At the hybrid DFT (HSE06) level, MgSnN$_2$(110) surface (space group I$\bar{4}$2d) (5.1 Å thick) shows an average distance from each atom to its closest neighbor of 1.992 Å, a film thickness (nucleus to nucleus) of 3.495 Å and a minimum nearest-neighbour distance of 1.938 Å. According to DFT (r2SCAN), BaCuZn$_2$(11$\bar{2}$0) surface (space group R$\bar{3}$m) (4.3 Å thick) has an electron work function of 2.80 eV. At the DFT (r2SCAN) level, a $\mathrm{C_{N}}$ center in MgHN (space group Ama2) (site fraction 1/16) shows a net spin magnetic moment per cell of 1 μ_B and a largest local magnetic moment (spin contribution) of 0.176 μ_B. According to MACE-MPA-0 (machine-learned potential), CePtIn(10$\bar{1}$0) surface (space group P$\bar{6}$2m) (19.5 Å thick) has a surface energy σ of 1.09 J/m^2. At the hybrid DFT (HSE06) level, BaSr3Zr2S4Te4 (space group Amm2) shows a calculated bandgap of 0.60 eV. At the hybrid DFT (HSE06) level, SrCo$_2$Ga$_2$(100) surface (space group P4/nmm) (4.2 Å thick) shows a calculated bandgap of 0.00 eV. According to DFT-PBEsol, LaNiCu$_2$ (space group R3m) has an average DOS within approximately ±0.2 eV of the Fermi level of 0.543 states/eV per atom, a Fermi-surface average of v$_F$ of 3.601 10⁵ m/s, a G$_{Hill}$ of 31.18 GPa, a VRH Young's modulus of 83.98 GPa, a second-order elastic constant C$_{11}$ of 160.9 GPa and a second-order elastic constant C$_{12}$ of 73.23 GPa. At the hybrid DFT (HSE06) level, the (010) surface of PtBi2 (space group Pnnm) (10.2 Å film) shows a calculated bandgap of 0.00 eV. Measurements on bulk PtBi2 (Pa-3) find a band gap of 0 eV (a metal, no gap).